Within HSE06, EuCl2 (Pnma) is found to have an electronic permittivity of 3.44, a refractive index of 1.85, a birefringence of 0.010, a reflectance below the gap of 0.090 and an electronic polarisability of 7.87 Å³ per formula unit.
Nb7Ru6B8 (P6/m) was studied in r²SCAN, where its highest mode slope equals 4.1 cm-1/GPa, its highest mode Gruneisen parameter equals 1.78, its least Gruneisen parameter of modes from 50 cm-1 equals 1.31 and its bulk modulus equals 290 GPa.
Holes in Rb2AgVS4 (Fddd) was studied in r²SCAN+SOC, where its Seebeck coefficient at 900 K (doping 1e+18 per cm³) equals 769 μV/K, its Seebeck coefficient at 900 K (doping 1e+19 per cm³) equals 572 μV/K, its Seebeck coefficient at 900 K (doping 1e+20 per cm³) equals 375 μV/K and its Seebeck coefficient at 900 K (doping 1e+21 per cm³) equals 184 μV/K.
Holes in K2SrCr2O8 (R-3m) was studied in r²SCAN+SOC, where its highest power factor over relaxation time (300 K) equals 9.5 ×10¹⁰ W/(m K² s), its highest power factor over relaxation time (600 K) equals 19 ×10¹⁰ W/(m K² s) and its highest power factor over relaxation time (900 K) equals 22 ×10¹⁰ W/(m K² s).
Experiment gives SiO2 (phase not stated) an electronic permittivity of 2.37. Experiment gives SiO2 (quartz (amethyst), P3121) a size of the birefringence of 0.009 (single crystal). Experiment gives SiO2 (quartz, P3121) a refractive index of 1.553 (at 589.3 nm, 293 K). Within r²SCAN, SiO₂ (P6₃22, hexagonal) (remark: has imaginary modes) is found to have an electronic permittivity of 2.09, a refractive index of 1.45, a birefringence of 0.004, a reflectance below the gap of 0.033, an electronic polarisability of 2.99 Å³ per formula unit and a highest polar longitudinal frequency of 1290 cm-1.
Pr2Mn2O3Se2 (I4/mmm) was studied in r²SCAN, where its mean phonon frequency (Pr) equals 134 cm-1, its mean phonon frequency (Mn) equals 151 cm-1, its mean phonon frequency (O) equals 384 cm-1 and its mean phonon frequency (Se) equals 124 cm-1.
Within r²SCAN and r²SCAN+rVV10, C₃H₄KN₇O (P2₁, monoclinic) is found to have a static dielectric constant of 4.
Measurements on SrTiO3 (cubic perovskite, Pm-3m) find a highest zone-centre phonon of 546 cm⁻¹ (earlier experimental reports). Within r²SCAN, SrTiO3 (R-3c) (remark: has imaginary modes; without LO-TO splitting) is found to have a highest zone-center phonon frequency of 836 cm⁻¹.
Ga₂Mg₂SeS₄ (P-3m1, trigonal) was studied in r²SCAN+rVV10, where its rms displacement at 298 K (S, c) equals 0.098 Å and its rms displacement at 298 K (S, perpendicular to c) equals 0.097 Å.
Within r²SCAN+SOC, Pt₂ZrMgSb₂ (I-42d, tetragonal) (remark: The undoped crystal's own electrons and holes change the coefficient by 10 μV/K or more up to 10¹⁹ per cm³ at 600 K and up to 10¹⁹ at 900 K, and the second set's often at heavier doping and lower temperature too. Those values hang on the gap, and on giving electrons and holes the same relaxation time. HSE06 gives these bands a gap of 0.46 eV) is found to have a undoped carriers of each sign (300 K) of 2.5e+16 per cm³, a undoped carriers of each sign (600 K) of 1e+18 per cm³ and a undoped carriers of each sign (900 K) of 6.3e+18 per cm³.
Within r²SCAN+U, VZr₂NaF₁₁ (C2/m, monoclinic) is found to have a calculated band gap of 2.1 eV.
Ag2MnSnS4 (I-4) was studied in r²SCAN and HSE06 (remark: signs depend on the cell's orientation), where its piezoelectric stress coefficient (e14) equals 0.34 C/m², its piezoelectric stress coefficient (e15) equals -0.02 C/m², its piezoelectric stress coefficient (e31) equals 0.00 C/m² and its piezoelectric stress coefficient (e36) equals 0.21 C/m².
Within HSE06+SOC, negative charge carriers (e⁻) in NaKGeO₃ (Pna2₁, orthorhombic) is found to have a Seebeck coefficient at 600 K (doping 1e+18 per cm³) of -476 μV/K, a Seebeck coefficient at 600 K (doping 1e+19 per cm³) of -281 μV/K and a Seebeck coefficient at 600 K (doping 1e+20 per cm³) of -112 μV/K.
Negative charge carriers (e⁻) in Ca₁₀P₆O₂₄Se (P-3, trigonal) was studied in HSE06+SOC, where its Seebeck coefficient at 600 K (doping 1e+18 per cm³) equals -569 μV/K, its Seebeck coefficient at 600 K (doping 1e+19 per cm³) equals -372 μV/K, its Seebeck coefficient at 600 K (doping 1e+20 per cm³) equals -189 μV/K and its Seebeck coefficient at 600 K (doping 1e+21 per cm³) equals -51 μV/K.
Within r²SCAN, alpha-NdB₃O₆ (at 300 K) is found to have a frequency below which heat is carried (50%) of 85 cm-1 and a frequency below which heat is carried (90%) of 608 cm-1.
Within r²SCAN, Ta₂O₅ (C2/m, monoclinic) is found to have a highest mode slope of 6.9 cm-1/GPa, a highest mode Gruneisen parameter of 1.72 and a bulk modulus of 214 GPa.